Calculated properties

[BLYP] CuSeO₄ [Cmcm]: magnetic moment = 0.17 μB/atom
[PBEsol] full-Heusler Co₂FeSi, biaxial ε_∥ = +0.5%, (001) plane: magnetic moment = 1.32 μB/atom [experiment: unstrained Co2FeSi (L2_1 Heusler, Fm-3m): saturation moment per atom = 1.5 μB]
[r2SCAN+rVV10] Al₄NiCo₂ [Cm]: magnetic moment = 0.22 μB/atom
[PBEsol] rutile NiF₂ [P4₂/mnm], -0.8% uniaxial deformation along [110]: magnetic moment = 0.00 μB/atom
[PBE] La7Mn2Zn [P4/mbm]: magnetic moment = 0.00 μB/atom
[r²SCAN] Al₆NiSr₂O₁₂ [R3̄]: magnetic moment = 0.10 μB/atom
[WC] L12-ordered PtFe₃, biaxial ε_∥ = +2.4%, (001) plane: magnetic moment = 2.13 μB/atom [experiment: unstrained PtFe3 (Cu3Au (L1_2) type, ordered, Pm-3m): saturation moment per atom = 2.2 μB (extrapolated to 0 K, magnetization)]
[r²SCAN] V₄Ca₃NaO₁₂ [R3̄]: magnetic moment = 0.15 μB/atom
[AM05] NbZrHfVO₈ [I4̄]: magnetic moment = 0.17 μB/atom
[PBEsol] AlCuRuCo [I4̄m2], in the unit cell of CoNiCuAl: magnetic moment = 0.28 μB/atom
[LDA] NiFe [Pm-3m]: magnetic moment = 1.71 μB/atom [experiment: NiFe (alloy, Fm-3m): saturation moment per atom = 1.64 μB (magnetic induction)]
[PBE] FePtCo [Imm2]: magnetic moment = 1.63 μB/atom
[r²SCAN] MnMgO₂ [C2/m]: magnetic moment = 0.00 μB/atom
[RPBE] Ni₅PtFe₂Mn₂ [P4mm], +0.5% uniaxial deformation along [001]: magnetic moment = 1.61 μB/atom
[PBE] FeNi₃ [I4/mmm], -0.75% uniaxial deformation along [110]: magnetic moment = 1.14 μB/atom [experiment: unstrained Fe0.25Ni0.75 (Pm-3m): saturation moment per atom = 1.22 μB (single crystal, 300 K, atomically ordered, volume magnetization)]
[r²SCAN] VMn₂Rb₃O₈ [P3̄m1]: magnetic moment = 0.43 μB/atom
[PBEsol] Co₅Ir₅Ru₂ [P3m1], (0001) in-plane biaxial strain of -2.25%, no out-of-plane cell relaxation: magnetic moment = 0.54 μB/atom
[r²SCAN] Cu₃Ni₄Co₃ [P3m1], (0001) in-plane biaxial strain of -3%, no out-of-plane cell relaxation: magnetic moment = 0.78 μB/atom
[PBEsol] Fe₂KSb₂ [I4/mmm]: magnetic moment = 0.81 μB/atom
[PBE] FePdLaGe₂ [F222], (001) in-plane biaxial strain of -2.4%, no out-of-plane cell relaxation: magnetic moment = 0.00 μB/atom
[PBE] CrTaHfN₃ [Imm2], in the unit cell of HfTaNbN₃: magnetic moment = 0.32 μB/atom
[r²SCAN] NbFeBa₂O₆ [Fm3̄m]: magnetic moment = 0.50 μB/atom
[PBE] RhV₃B₃ [Cmcm]: magnetic moment = 0.00 μB/atom
[PBE] MnGa2Se4 [I-42m], -2.4% biaxial strain in the (001) plane: magnetic moment = 0.00 μB/atom
[PBE] CuNi₂Co₂ [R3m], biaxial ε_∥ = +1.5%, (0001) plane: magnetic moment = 0.87 μB/atom
[r²SCAN] perovskite-type Mn₄C: magnetic moment = 2.82 μB/atom
[PBEsol] CeTl₃F₆ [Fm3̄m], under 1 GPa: magnetic moment = 0.08 μB/atom
[PBE] Ni₆FeMn [P4/mmm], biaxial ε_∥ = +0.8%, (001) plane: magnetic moment = 1.23 μB/atom
[LDA] PrN [Fm3̄m], biaxial ε_∥ = +0.5%, (001) plane: magnetic moment = 0.88 μB/atom
[PBE+U] ScV2F11 [I4/mcm]: magnetic moment = 0.14 μB/atom
[PBEsol] cubic perovskite FeLaO₃, under 2 GPa: magnetic moment = 0.53 μB/atom [experiment: FeLaO3 (orthorhombic perovskite, Pnma) at ambient pressure: saturation moment per atom = 0.0088 μB (single crystal, in a saturating field, weak ferromagnetic moment of canted antiferromagnet, bulk)]
[optB88-vdW] SnVSe₂S₂ [P3m1], -4.5% uniaxial deformation along [11̄00], cell otherwise fixed: magnetic moment = 0.18 μB/atom